Simulation summary

1. Ca₂RhZnO₆ (C2/m, monoclinic): r²SCAN volume 11.6 Å³ per atom
2. CsInCdCl₆ (P312, trigonal): DFT-LDA volume 30.2 Å³ per atom
3. La₂TiZnAs₂O₂ (P4̄m2, tetragonal), ε_[100] = -1.5%, uniaxial: r²SCAN volume 19.1 Å³ per atom
4. LaNiSb (P6₃/mmc, hexagonal), ε_biax = +3.6% in the (101̄0) plane: r²SCAN volume 24.6 Å³ per atom
5. Zr₄Ti₄Ag₃Au (I4mm, tetragonal): HSE volume 19.1 Å³ per atom
6. Mg₂NiCd (Fm3̄m, cubic): r2SCAN-L volume 16.9 Å³ per atom
7. BiPO₄ (I4₁/amd, tetragonal): HSE volume 13.0 Å³ per atom [experiment: BiPO4 (P21/m): volume = 13.44 Å³/atom (diffraction)]
8. C4H4Cl2 (P-1), at 4.5 GPa: rVV10 volume 10.5 Å³ per atom
9. Hf₂Si (I4/mcm, tetragonal): r²SCAN volume 18.5 Å³ per atom
10. MgSnO₂ (Imma, orthorhombic): MACE-MPA-0+D3(BJ) (machine-learned potential) volume 16.2 Å³ per atom
11. Pd₄Cu₃Sn₂ (C2/m, monoclinic), ε_biax = +1% in the (100) plane: HISS volume 15.2 Å³ per atom
12. Sc₃AsS₃ (Cm, monoclinic): HSE volume 29.3 Å³ per atom
13. C₂H₆N₁₀S₂ (P1̄, triclinic), P = 4.5 GPa: PBEsol+D3(BJ) volume 8.7 Å³ per atom
14. Fe₃Co₃Ni (I4mm, tetragonal), ε_biax = +2.4% in the (110) plane: GGA-PBEsol volume 10.8 Å³ per atom
15. Ba₃Sb₂P₄ (C2/c, monoclinic): GGA-PBEsol volume 30.4 Å³ per atom
16. BiGaN2 (P3m1), at 3 GPa: r²SCAN volume 15.5 Å³ per atom